Calculations on the (21-34) surface of La3YO6 (R-3) with the study of adsorption in HSE06 (starting from r2SCAN's structures) yield an E_ads of OH (HSE06) of 1.33 eV.
With RPBE, we obtain for the Ti2ReIn (110) surface (P4/mmm) (slab: large) an Ead of H using RPBE of -0.99 eV.
Calculations on Sc24CrSe23S24 (P1) with DFT (r2SCAN) yield a maximum on-site magnetic moment of 3.16 Bohr magnetons, a saturation magnetization of 0.00 T and an energy of the lowest non-ferromagnetic order relative to the ferromagnetic state of -6 meV per magnetic atom.
Calculations on Zr2CoSi2 (C2/m) (pair: Co Si) with PET-OMATPES scaled to r2SCAN, in a cluster expansion on structures that the potential relaxed and DFT didn't (remark: or higher) yield an order–disorder temperature TOD from a cluster expansion fitted to ML-potential energies and scaled to DFT of 4000 K and a temperature of complete disorder from a cluster expansion fitted to a machine-learned potential and scaled to DFT of 4000 K.
With r2SCAN+rVV10, we obtain for Sc10Sb3Te3 (P-62m) a mass per unit volume of 5.50 g cm⁻³, a ΔE vs. competing phases of 57 meV atom⁻¹, a cohesion energy of 4.58 eV/atom and a DOS at the Fermi level of 0.50 per eV per atom.
Calculations on 2H-tantalum disulfide (nonmagnetic calculation) with r2SCAN+rVV10 yield a bulk modulus K of 54 GPa.
Calculations on Sr3Ga2N4 (C2/c) with hybrid DFT (HSE06) yield a volume per atom of 15.6 Å^3/atom.
With DFT (r2SCAN), we obtain for Li2MgTiO4 (I-42m) a self-trapped electron level depth of 1.87 eV, a self-trapping energy of the electron polaron of 0.79 eV and an EST (electron localised on a metal or metalloid) of 0.79 eV.
With r2SCAN+rVV10, we obtain for the CdZn2S3 (310) surface (Cmc2_1) a surface energy σ of 0.60 J/m².
With DFT (r2SCAN), we obtain for the Al4GeO8 (20-1) surface (C2/m) an energy change upon H2O adsorption on a metal or metalloid ion of -1.60 eV, an energy change upon NH3 adsorption on a metal or metalloid ion of -1.64 eV and an adsorption energy difference (H2O minus NH3) at a metal or metalloid cation site of 0.04 eV.
With r2SCANh, we obtain for SrGeO3 (Pm-3m) a computed minimum vertical gap between the valence and conduction bands of 2.72 eV, a mass per unit volume of 6.35 g cm⁻³ and a ΔE vs. competing phases of 81 meV atom⁻¹. In the lab, it shows a smallest direct gap of 3.5 eV (cubic perovskite). In the lab, SrGeO3 (triclinic, P-1) shows a density of 4.47 g/cm³ (direct density measurement).
Calculations on Bi4Te3Se3 (Cm) with r2SCAN+rVV10 yield a mass per unit volume of 7.53 g cm⁻³, a ΔE vs. competing phases of 1 meV atom⁻¹ and a cohesion energy of 2.95 eV/atom.
Calculations on Ag2BeGeSe4 (I-42m) with r2SCAN+rVV10 yield a bulk modulus K of 62 GPa.
With hybrid DFT (HSE06), we obtain for Mg3Si2Se6 (P-31c) a computed minimum vertical gap between the valence and conduction bands of 3.43 eV and a computed Eg (with SOC) of 3.18 eV.
Calculations on Cd3ZnTe4 (I-42m) with the study of doping limits (r2SCAN+rVV10, against HSE06's band edges) yield an n-type doping limit (E_CBM − EF) of -0.10 eV and a p-type Fermi level limit above Ev of -0.35 eV.
With r2SCAN+rVV10, we obtain for the Y3ZrN4 (01-15) surface (R-3m) a surface energy σ of 1.85 J/m².